We ran PBEsol on O8 Si3 Sn1 (P3, No. 143) and found that its density is 2.607 g/cm³, its mean distance to the nearest neighbour is 1.651 Å, its lattice constant a is 5.185 Å, its lattice constant c is 9.054 Å and its mean distance from the Sn site to its 4 nearest neighbours is 1.925 Å.

We ran PBEsol on Br2 K1 P1 Ti1 (P-6m2, No. 187) and found that its density is 3.328 g/cm³, its mean distance to the nearest neighbour is 2.621 Å, its lattice constant a is 4.162 Å, its lattice constant c is 9.236 Å and its mean distance from the Ti site to its 5 nearest neighbours is 2.470 Å.

We ran PBE on C1 Nb1 (P6_3/mmc, No. 194) and found that its density is 6.596 g/cm³, its mean distance to the nearest neighbour is 2.138 Å, its lattice constant a is 3.704 Å, its lattice constant c is 4.447 Å and its mean distance from the C site to its 4 nearest neighbours is 2.160 Å. In experiments on C1 Nb1 (rock-salt, Fm-3m), the density is 7.6 g/cm³.

When Pd2BC2 (I4/mmm) is calculated with PBE, the density is 7.088 g/cm³, the mean distance to the nearest neighbour is 1.741 Å, the lattice constant a is 2.897 Å, the lattice constant c is 13.82 Å and the mean distance from the Pd site to its 5 nearest neighbours is 2.300 Å.

When Se1 Te3 W2 (P3m1, No. 156) is calculated with r²SCAN+rVV10, the density is 9.440 g/cm³, the mean distance to the nearest neighbour is 2.663 Å, the lattice constant a is 3.476 Å, the lattice constant c is 13.95 Å and the mean distance from the W site to its 6 nearest neighbours is 2.676 Å.

When O3 Sb2 (P-3m1, No. 164) is calculated with PBE, the density is 6.710 g/cm³, the mean distance to the nearest neighbour is 2.284 Å, the lattice constant a is 3.810 Å, the lattice constant c is 5.740 Å and the mean distance from the Sb site to its 7 nearest neighbours is 2.426 Å. When O3 Sb2 (valentinite, Pccn) is measured, the density is 5.829 g/cm³ (298 K, X-ray cell volume).

We ran PBE+D3(BJ) on Sc4 Te3 (R-3m, No. 166) and found that its density is 5.350 g/cm³, its mean distance to the nearest neighbour is 2.880 Å, its lattice constant a is 3.921 Å, its lattice constant c is 39.34 Å and its mean distance from the Sc site to its first shell of neighbours is 2.888 Å.

When Hg1 S1 Te5 Zn5 (Cm, No. 8) is calculated with PBEsol, the density is 6.055 g/cm³, the mean distance to the nearest neighbour is 2.554 Å, the lattice constant a is 15.88 Å, the lattice constant b is 4.252 Å, the lattice constant c is 10.11 Å and the β of the conventional cell is 105.8 °.

We ran PBEsol on Cd1 Se1 Te5 Zn5 (P3m1, No. 156) and found that its density is 5.725 g/cm³, its mean distance to the nearest neighbour is 2.600 Å, its lattice constant a is 4.274 Å, its lattice constant c is 21.20 Å and its mean distance from the Se site to its 4 nearest neighbours is 2.531 Å.

We ran r²SCAN on TaNbP2 (Imm2) (Imm2 order with 33% unlike pairs) and found that its density is 8.798 g/cm³, its mean distance to the nearest neighbour is 2.532 Å, its lattice constant a is 3.326 Å, its lattice constant b is 3.331 Å and its lattice constant c is 34.33 Å.

We ran PBE on IrCoNiAl3 (P3m1) and found that its density is 8.545 g/cm³, its mean distance to the nearest neighbour is 2.511 Å, its lattice constant a is 4.150 Å, its lattice constant c is 5.093 Å and its mean distance from the Ir site to its 8 nearest neighbours is 2.558 Å.

When rutile MoO2 (P42/mnm) is calculated with PBE, the density is 6.088 g/cm³, the mean distance to the nearest neighbour is 2.013 Å, the lattice constant a is 4.670 Å, the lattice constant c is 3.200 Å and the mean distance from the Mo site to its 6 nearest neighbours is 2.041 Å. Experimentally, it has a = 4.847, c = 2.814 Å (diffraction). Experimentally, MoO2 (P21/c) has a density of 6.47 g/cm³ (given as specific gravity).